Simulation summary

| Crystal | Symmetry | Case | Functional | Remark | Calculated band gap [eV] | measured |
|---|---|---|---|---|---|---|
| PtAs2 (platinum diarsenide) | No. 205 | - | HSE03 | - | 0.57 | band gap 0.5 eV (ceramic, thermal gap, approximate, resistivity vs temperature) |
| CsCl-type CdAg | - | - | SCAN | - | 0.00 | band gap 0 eV (metallic, no gap) |
| Cr3Si-type AlMo3 | - | on the lattice of Mo3Si | PBEsol | - | 0.00 | unstrained AlMo3 (Pm-3n): band gap 0 eV (a metal, no gap) |
| SrMg2Sb2 | P-3m1 | on the lattice of SrMg2Bi2 | PBE0@PBE | - | 2.12 | - |
| AlInPAs | No. 156 | - | HSE06@PBE | - | 1.97 | - |
| B1 strontium sulphide | - | +3.6% biaxial strain in the (001) plane | GW (G₀W₀@LDA) | - | 4.09 | unstrained SrS (Fm-3m): band gap 4.1 eV |
| ZnAl2Se4 (zinc aluminum selenide) | No. 227 | - | PBE | - | 1.57 | ZnAl2Se4 (I-4): band gap 3.52 eV (at 13 K, by optical spectroscopy, on a single crystal) |
| PtHfSi | No. 62 | - | HSE06 | - | 0.00 | - |
| BN | F-43m | - | GW (G₀W₀@PBE) | - | 6.07 | band gap 6.0 eV (cubic, uncertainty 0.5 eV, X-ray emission spectra) |
| wurtzite aluminium nitride | - | -1.2% uniaxial strain along [1-100] | GW (G₀W₀@PBE) | - | 5.86 | unstrained AlN (P63mc): band gap 6.28 eV |
| BeZnSeTe | R3m | +2% uniaxial strain along [0001] | GLLB-SC | - | 2.29 | - |
| B1 sodium hydride | - | - | PBE0@PBE | - | 5.53 | - |
| NbTa2N3 | No. 155 | +2.4% biaxial strain in the (0001) plane | r²SCAN+rVV10 | - | 0.00 | - |
| anatase hafnium dioxide | No. 141 | - | PBE0 | - | 6.87 | HfO2 (phase not stated): band gap 6.0 eV (gate oxide) |
| CdHgS2 | P-4m2 | - | LDA | doubtful: the gap is so narrow that the bands may be crossed or inverted | 0.06 | - |
| wurtzite zinc telluride | No. 186 | -1.2% biaxial strain in the (0001) plane | HSE06@PBE | - | 2.26 | ZnTe (P63mc): band gap 2.3 eV (nanostructure, micro-photoluminescence of single nanowires at room temperature) |
| rhombohedral aluminium carbide | - | +1.5% uniaxial strain along [0001] | HSE06 | - | 2.13 | unstrained Al4C3 (R-3m): band gap 3.0 eV (approximate value) |
| B2 ZnAu | - | +1% uniaxial strain along [111] | PBE | - | 0.00 | unstrained ZnAu (CsCl type, Pm-3m): band gap 0 eV (a metal, no gap) |
| B1 lead(II) selenide | - | at 2 GPa | HSE06 | - | 0.61 | PbSe (Fm-3m) at ambient pressure: band gap 0.27 eV (approximate) |
| B2 ruthenium monoaluminide | - | at 2.5 GPa | PBE | - | 0.00 | RuAl (Pm-3m) at ambient pressure: band gap 0 eV (metallic, no gap) |
| SnGeSi4 | No. 119 | - | HSE06 | - | 0.85 | - |
| AlRhRuTa | No. 99 | - | LDA | - | 0.00 | - |
| CsAu (caesium auride) | No. 221 | -1.2% uniaxial strain along [001] | HSE06@PBE | - | 1.00 | unstrained CsAu (Pm-3m): band gap 2.5 eV |
| Mg2BaSb2 | No. 164 | +1.6% biaxial strain in the (0001) plane | HSE06@PBE | - | 1.30 | - |
| Li2CAs2 | No. 139 | - | r2SCAN | - | 0.96 | - |
| zinc-blende gallium(III) antimonide | - | -3% uniaxial strain along [001], other dimensions held | PBE | - | 0.00 | unstrained GaSb (zincblende, F-43m): band gap 0.75 eV (300 K, direct) |
| B3 beryllium telluride | - | - | GW (G₀W₀@PBE) | - | 2.75 | band gap 2.8 eV (zinc blende, 300 K, indirect, optical reflection) |
| InScN2 | No. 156 | +3.6% biaxial strain in the (0001) plane, other dimensions held | GW (G₀W₀@PBE) | - | 1.75 | - |
| TiHf3N4 | No. 187 | - | PBE+SOC | - | 0.00 | - |
| zinc-blende CdTe | F-43m | - | HSEsol | - | 1.43 | band gap 1.5 eV (zinc blende) |
| RuMoNbTi | No. 216 | - | PBEsol | - | 0.00 | - |
| hcp Mg | P63/mmc | - | LDA (VWN) | - | 0.00 | band gap 0 eV (a metal, no gap) |